Simulation summary

crystal & symmetry & case & theory & result & lab value \\
\hline
Al2PAs & R3m, rhombohedral & +1.5% biaxial strain in the (0001) plane & DFT-r2SCAN & a 4.000 angstrom; length of lattice vector c 19.17 angstrom; theoretical density 2.998 g/cm3; average nearest-neighbor distance 2.405 angstrom; shortest P–neighbor distance in the first coordination shell 2.373 angstrom; longest center-to-vertex distance in the P coordination polyhedron 2.422 angstrom & - \\
B2 VRu & Pm-3m, cubic & -1% biaxial strain in the (111) plane & DFT-r2SCAN & a 2.977 angstrom; theoretical density 9.572 g/cm3; average nearest-neighbor distance 2.566 angstrom; shortest V–neighbor distance in the first coordination shell 2.566 angstrom; longest center-to-vertex distance in the V coordination polyhedron 2.613 angstrom; strain along the (111) plane normal 1.033 % & unstrained VRu (Pm-3m): a = 3.003 Å (polycrystal, X-ray diffraction) \\